Computed values

When CuAlCr$_4$S$_8$ (F$\bar{4}$3m) (biaxially strained by -0.75% in the (001) plane) is calculated with PBE0, the theoretical band gap is 2.20 eV.

When rock-salt ZrN (Fm-3m) is calculated with DFT (PBEsol), the c$_{44}$ is 121.8 GPa, the isotropic Poisson ratio (VRH) is 0.253, the longitudinal sound speed in the polycrystalline material is 8.079 km s⁻¹, the isotropic aggregate V$_S$ is 4.649 km s⁻¹ and the elastic-constant Debye temperature T$_D$ is 675.4 K. As measured, it has a C44 of 138 GPa (295 K, neutron scattering), a Poisson's ratio of 0.26 and a Debye temperature of 515 K (B1, calorimetric, computed per mole of metal atoms only, low-temperature specific heat).

We ran DFT-LDA on VSnS$_4$ (P2/m) (ε_[001] = -0.8%, uniaxial) and found that its average volume per atom is 18.6 Å3/atom.

We ran DFT (PBEsol) on trigonal CoPtNiSi6 (P3m1) and found that its electronic density of states near the Fermi level (within about 0.2 eV) is 0.189 states/eV per atom.